DFT results

* Cu1 Ge2 Mg4 Pd1 (No. 187), +2% uniaxial strain along [1-100]: LDA (VWN) calculated band gap 0.0 eV
* Sc9Al3O2 (P-3m1): WC calculated band gap 0.0 eV
* C₃H₆NSb (No. 15), at 2 GPa: DD-RSH-CAM calculated band gap 5.3 eV
* Co1 Ni1 Si2 W2 (No. 166): HSE06 calculated band gap 0.0 eV
* SnPbGe2 (Cc): r2SCAN calculated band gap 0.0 eV
* ordered TiSe₁.₅Te₀.₅ (No. 160): PBEsol+DMFT calculated band gap 0.0 eV
* Mg1 O3 Zn2 (No. 119): AM05 calculated band gap 1.5 eV; vs experiment: Mg1 O3 Zn2 (alloy, P63mc): band gap 3.99 eV (film, optical transmission)
* In (I4/mmm), +1% uniaxial strain along [001]: HSE12 calculated band gap 0.0 eV; vs experiment: unstrained In (I4/mmm): band gap 0 eV (a metal, no gap)
* Hg4 Mg2 Se1 Te5 (No. 8): N12 calculated band gap 0.0 eV
* Bi2Te3-type diindium tritelluride, +4.5% shear strain between [1-100] and [11-20]: rVV10 calculated band gap 0.0 eV; vs experiment: unstrained In2Te3 (α, F-43m): band gap 1.1 eV (298 K)
* Pd1 Ta6 V2 (No. 71), +1% uniaxial strain along [010]: r2SCAN+SOC calculated band gap 0.0 eV
* Ag1 Al1 Co2 (No. 123), on the lattice of Co2CuAl: HSE06 (remark: doubtful: it relaxed to a cell whose proportions differ from the given one's by over 8%) calculated band gap 0.0 eV
* Al6N2P3As (Cm): HSE12s calculated band gap 1.1 eV
* Cr5 Fe3 Mn3 Si5 (No. 160), -1.5% biaxial strain in the (0001) plane: r2SCAN+rVV10 (remark: doubtful) calculated band gap 0.0 eV
* Au1 Ta2 (No. 69): WC calculated band gap 0.0 eV
* ordered Mg₀.₅Cd₀.₅S (No. 156), +2% biaxial strain in the (10-10) plane: GLLB-SC calculated band gap 3.4 eV
* AgBC4PN3 (R3m), +2.4% uniaxial strain along [11-20], other dimensions held: PBE0-1/3 calculated band gap 6.5 eV
* XeF2 (I4/mmm): rVV10 calculated band gap 2.2 eV
* Lu2 O2 Sb1 (No. 139): HSE06 calculated band gap 0.0 eV
* Se8 V1 W3 (No. 25), -1.5% biaxial strain in the (010) plane: HSE06+D3(BJ) calculated band gap 0.0 eV
* Br6 C4 (No. 12): LDA calculated band gap 2.5 eV
* Cr1 Mo6 Ti1 (No. 65): HISS calculated band gap 0.0 eV
* Bi3 Cs1 Mg2 Zn2 (No. 166): r2SCAN calculated band gap 0.0 eV
* Ca2C (Fm-3m): M05-2X calculated band gap 3.2 eV
* As2 Cu1 Sr1 Zn1 (No. 22), F222 order: PBEsol calculated band gap 0.0 eV
* C₁₈H₁₂CuS₁₂ (No. 2), -0.75% biaxial strain in the (010) plane: HSE06+D3(BJ) calculated band gap 0.0 eV
* As2 Mo1 Ti1 (No. 26): TPSS calculated band gap 0.0 eV
* Al6 As3 Ga1 P4 (No. 160), +1.6% biaxial strain in the (0001) plane: r2SCAN+D3(BJ) calculated band gap 1.5 eV
* P1 Rh1 Ti1 (No. 62): r2SCAN calculated band gap 0.0 eV
* C₁₃H₁₀N₄Te₅ (No. 5): RS-DDH calculated band gap 2.4 eV
* Ba3 O9 Ti2 Zr1 (No. 38): GW (G₀W₀@r2SCAN) calculated band gap 3.5 eV
* Te4 Zr5 (No. 87): WC calculated band gap 0.0 eV